DFT results

Compound	Space group	Case	Theory	Remark	Result	lab value
BaIrPtO<sub>6</sub>	P312	+1% (0001) biaxial strain, out-of-plane dimension fixed	HSE06	-	mean distance to the closest neighbouring atom 2.034 angstrom; minimum first-shell coordination distance d<sub>min</sub> of Pt 2.007 angstrom; maximum first-shell bond length around platinum 2.007 angstrom	-
NbIr2Al5	I4/mmm	-	MACE-MPA-0 (machine-learned potential)	without LO-TO splitting	maximum zone-center phonon frequency (no LO-TO splitting) 344 1/cm	-
Cd<sub>3</sub>MgS<sub>2</sub>Te<sub>2</sub>	R3m	-	r2SCAN+rVV10	-	formation energy per atom -0.78 eV atom⁻¹	-
IrCo<sub>5</sub>Ag<sub>2</sub>	Amm2	+1% strain along [001], no Poisson relaxation	r²SCAN	-	average DOS within approximately ±0.2 eV of the Fermi level 0.705 states/eV per atom; spin polarization near the Fermi level -64.86 %; highest spin moment of any atom 2.118 μB; E(ε) − E(0) 1.014 meV/atom; uniaxial stress (+ tensile, − compressive) 2.372 GPa	-
TiCoNi<sub>2</sub>Ge<sub>2</sub>	P4mm	-	LDA+SOC	-	net magnetic moment μ 0.19 Bohr magnetons per atom	-
SrMnInP	P4/nmm	-	HSE06	-	average volume per atom 25.8 A^3/atom	-
Mn<sub>2</sub>B	I4/mcm	-1.5% uniaxial deformation along [100]	PET-OMAD-S (machine-learned potential)	-	average volume per atom 8.4 A^3/atom	unstrained Mn2B (I4/mcm): volume 9.29 Å³/atom (diffraction)
WNb<sub>2</sub>S<sub>2</sub>Se<sub>2</sub>Te<sub>2</sub>	P3m1	-	rVV10	-	average volume per atom 23.4 A^3/atom	-
Sc<sub>4</sub>P<sub>3</sub>S	Cmmm	-	r2SCAN+D3(BJ)-ATM	-	average DOS within approximately ±0.2 eV of the Fermi level 0.208 states/eV per atom	-
Li2MgI4	P2/m	-	PBEsol	-	average volume per atom 29.4 A^3/atom	-
Co<sub>4</sub>Fe<sub>3</sub>Ni	P-4m2	-	SevenNet-l3i5 (machine-learned potential)	without LO-TO splitting	maximum zone-center phonon frequency (no LO-TO splitting) 258 1/cm	-
CdBiAsO<sub>5</sub>	P-1	(001)-plane biaxial strain: +3%	HSE06	-	calculated band gap E<sub>g</sub> 4.43 eV	-